Compound & Space group & System & Theory & Remark & Result & observed \\
\hline
cubic inverse perovskite Sr$_{3}$GeO & - & - & DFT-PBEsol & - & computed band gap 0.00 eV & - \\
HfTiSe$_{2}$S$_{2}$ & P3m1 & - & DFT (LDA) & doubtful: it includes the strain energy of another functional's geometry & formation energy -1.38 eV/atom & - \\
WSTe & - & freestanding sheet, 2L, θ = 180°, S atop W & PBE+D3(BJ) & - & binding energy of the two layers 0.596 J/m² & - \\
vacancy-ordered double perovskite Cs$_{2}$SnCl$_{6}$ & - & - & PET-MAD-S 1.6 (machine-learned potential) & - & volume 31.9 Å³/atom & volume 30.78 Å³/atom (diffraction) \\
NbSe$_{2}$ & - & freestanding sheet, 180°-twisted bilayer with Se in the hollow position & DFT-r2SCAN & - & work function 5.72 eV & - \\
PbSe & - & freestanding sheet, 180°-twisted bilayer with Pb in the hollow position & rVV10 & - & computed smallest direct gap 0.634 eV & - \\
Pd$_{2}$Cu$_{2}$InSnBi$_{2}$ & P3m1 & superlattice with a 1 + 1 repeat & optB88-vdW & - & volume 22.1 Å³/atom & - \\
ZrSnSi$_{4}$C$_{2}$Ge$_{4}$ & Pmm2 & superlattice with a 2 + 2 repeat & DFT-PBE & - & computed band gap 0.00 eV & - \\
Nb$_{2}$CO & R$\bar{3}$m & - & MACE-MPA-0 (machine-learned potential) & - & shear modulus (Hill average) 44.80 GPa; Young's modulus (Hill average) 124.8 GPa; elastic constant C11 262.2 GPa; elastic constant C12 138.7 GPa; elastic constant C13 162.7 GPa; elastic constant C33 313.1 GPa & - \\
Cd2TeSe & P4/mmm & 1 + 1 superlattice & DFT-PBE & - & volume 26.3 Å³/atom & - \\
Y2ScInN4 & R-3m & 1 + 1 superlattice & DFT (LDA) & - & volume 12.7 Å³/atom & - \\
TaVCN & Pmm2 & superlattice with a 2 + 2 repeat & DFT-PBEsol & - & density of states within about 0.4 eV of the Fermi level 0.580 states/eV per atom & - \\
NbWMo & Fmm2 & - & DFT (LDA) & - & density of states within about 0.4 eV of the Fermi level 0.512 states/eV per atom & - \\
CrSe$_{2}$ & - & freestanding sheet, bilayer, one layer rotated by 180°, Se directly above Se & r2SCAN+rVV10 & - & density of states within about 0.2 eV of the Fermi level 0.596 states/eV per atom; spin polarisation near the Fermi level 71.68 %; largest spin moment on one atom 2.632 μB; binding energy of the two layers 0.218 J/m² & - \\
Ni$_{6}$FePt & Fm$\bar{3}$m & superlattice with a 1 + 1 repeat & PET-OMat-S (machine-learned potential) & - & bulk modulus 185 GPa & - \\
WSeS & P$\bar{6}$m2 & superlattice with a 2 + 2 repeat & PET-OMat-S+D3(BJ) (machine-learned potential) & - & volume 18.8 Å³/atom & - \\